When Ag2F3 [R-3c] (started as R-3) is calculated with HSE06 (remark: doubtful: the run may have ended in a false, metastable or unconverged electronic or spin state), the calculated band gap is 0.0 eV.
We ran HSE06 on B1 AlN (+0.75% [001] uniaxial strain) and found that its calculated band gap is 6.0 eV. Measurements on unstrained AlN (phase not stated) find a band gap of 6.2 eV (298 K, second group's measurement, ±0.1 eV, optical absorption).
When Ge2Sn3S2Se8 [P3m1] is calculated with HSE06+D3, the calculated band gap is 0.6 eV.
We ran HSE06 on Mg₂MnCl₆ (magnesium manganese chloride) [C2/m] (AFM, alternating (110) planes) and found that its calculated band gap is 5.5 eV.
When Fe3Co4Mn3 [P3m1] (on the lattice of Fe3Co4Pd3) is calculated with HSEsol, the calculated band gap is 0.0 eV.
We ran r2SCAN on the Co-Ni compound Co₃Ni₂ [P4/mmm] and found that its calculated band gap is 0.0 eV.
We ran DD-PBE0 on LiCaCl3 [Cmc21] (+3.38% shear strain between [001] and [010]) and found that its calculated band gap is 8.2 eV.
We ran GW (G₀W₀@HSE06) on PtSeO4 [Cmcm] and found that its calculated band gap is 1.8 eV.
We ran r²SCAN0 on vacancy-ordered double perovskite Rb₂SeBr₆ [Fm3̄m] and found that its calculated band gap is 3.4 eV.
We ran WC on the Fe-Pt compound Fe₂Pt₇ [P3̄1m] (uniaxial ε_[0001] = +1.5%, ε⊥ = 0) and found that its calculated band gap is 0.0 eV.
When Al₆NP₄As [P3m1] is calculated with TPSS, the calculated band gap is 0.4 eV.
We ran r²SCAN+rVV10 on ZrNbGaC [P-3m1] (P3m1 order with 0% unlike pairs) and found that its calculated band gap is 0.0 eV.
We ran HSE06 on the Ir-Zn-Al compound Ir₂ZnAl [P4₂/mmc] and found that its calculated band gap is 0.0 eV.
When Ti₄GeSe₁₀ [P3̄m1] is calculated with MGGAC, the calculated band gap is 0.0 eV.
When Sc₂Cu₆Ge (scandium copper germanide) [C2/m] is calculated with PBEsol, the calculated band gap is 0.0 eV.
We ran HSEsol on the Y-Pd-Sn compound YPd₂Sn₂ [P4/nmm] and found that its calculated band gap is 0.0 eV.
When the Cu-Zn-Ga compound Cu₅Zn₂Ga [I4/mmm] (+1.2% [110] uniaxial strain) is calculated with vdW-DF, the calculated band gap is 0.0 eV.
When Zr₂RuPt₃Si₄ (zirconium ruthenium platinum silicide) [P4̄m2] (at p = 15 GPa) is calculated with M06-SX, the calculated band gap is 0.0 eV.
We ran evGW0@PBEsol on C₁₀H₆Cl₆N₂O₂ [P1̄] and found that its calculated band gap is 5.0 eV.
We ran HSE06 on MnCo2Ge [Fm-3m] (+1.6% biaxial strain in the (001) plane) and found that its calculated band gap is 0.0 eV. As measured, unstrained MnCo2Ge (L21 Heusler, Fm-3m) has a band gap of 0 eV (metallic, no gap).
When CdCoF₅ (cadmium cobalt fluoride) [Immm] (moments aligned ferromagnetically) is calculated with BLYP+SOC, the calculated band gap is 0.0 eV.
When the Nb-In compound Nb₁₅In [Pm3̄m] (applied [001]–[110] shear of +4.5%) is calculated with PBEsol+DMFT, the calculated band gap is 0.0 eV.
When Ti₃Si₄C₇ [R3m] (at p = 3 GPa) is calculated with HSE06, the calculated band gap is 1.5 eV.
We ran HSE06 on ordered Zn₀.₅Hg₀.₅S [P2₁/m] and found that its calculated band gap is 1.8 eV.